Computed values

Experimentally, unstrained Ag3AsS3 (C2/c) has a volume of 21.45 Å³/atom (diffraction). At the LDA level, Ag3AsS3 (space group C2/c, No. 15) (-1% uniaxial strain along [001]) shows a mean atomic volume of 19.6 Å^3/atom.
According to r2SCAN, WMoO6 (space group Imma, No. 74) (+1.5% uniaxial strain along [010], other dimensions held) has a ⟨d_NN⟩ of 1.818 Å, a minimum first-shell coordination distance d_min of Mo of 1.720 Å and a largest Mo–ligand distance in the first coordination shell of 1.922 Å.
At the PBEsol level, SrNbO3 (space group P4/mbm, No. 127) (+0.8% uniaxial strain along [001]) shows a density of states within about 0.2 eV of the Fermi energy of 0.249 states/eV per atom.
According to PET-OMat-S+D3(BJ) (machine-learned potential), a 2D slab of In4Se3S (+0.8% biaxial strain in its plane) has an energy difference ΔE with respect to the unstrained lattice of 0.930 meV per atom and an average in-plane stress (tensile positive) of 0.529 N/m.
According to PBE, CdSiNSb (space group P3m1, No. 156) (+1.5% uniaxial strain along [1-100], other dimensions held) (remark: without LO-TO splitting) has a highest phonon wavenumber at q = 0 (without LO–TO splitting) of 832 cm⁻¹.
At the PBE level, HfGeO4 (space group Cmmm, No. 65) (-1.5% biaxial strain in the (001) plane) shows a calculated band gap of 1.89 eV.
Measurements on unstrained Cu (Fm-3m) find a volume of 11.83 Å³/atom (diffraction). According to PBEsol, hcp Cu (space group P63/mmc) (+1.5% biaxial strain in the (10-10) plane) has a mean atomic volume of 11.5 Å^3/atom.
At the PBEsol level, CsKGe2Cl6 (space group P4/mmm, No. 123) (on the lattice of CsRbGe2Cl6) shows a calculated minimum vertical band gap of 0.552 eV.
According to PBEsol, Fe2Pt3Ni3 (space group P4mm, No. 99) (+2% uniaxial strain along [001], other dimensions held) has a calculated band gap of 0.00 eV.
According to PBEsol+D3(BJ)-ATM, Sr2RuNbO6 (space group I4/m, No. 87) (+1.5% biaxial strain in the (001) plane, other dimensions held) has a magnetization M of 0.10 μB per atom.
According to PBE0@PBE, Mg2H2GeO5 (space group Imm2, No. 44) has a calculated minimum vertical band gap of 6.535 eV.
According to PBE, Sc4GaN5 (space group C2/m, No. 12) (-2% biaxial strain in the (100) plane) has a largest Ga–ligand distance in the first coordination shell of 2.291 Å and a strain perpendicular to the (100) plane of 1.236 %.
At the r2SCAN level, Ba3Fe2TeO9 (space group P6_3mc, No. 186) shows a magnetization M of 0.00 μB per atom.
According to HSEsol, Sr2PbTiO6 (space group P4/mmm, No. 123) has a calculated minimum vertical band gap of 2.313 eV.
At the LDA level, B2NP (space group P3m1, No. 156) (remark: doubtful: it includes the strain energy of another functional's geometry) shows a ΔH_f of -0.25 eV atom⁻¹.
At the PBEsol level, Sc3InAl2N6 (space group Amm2, No. 38) shows a directional harmonic mean hole mass ⟨1/m_h*⟩⁻¹ of 0.414 m₀.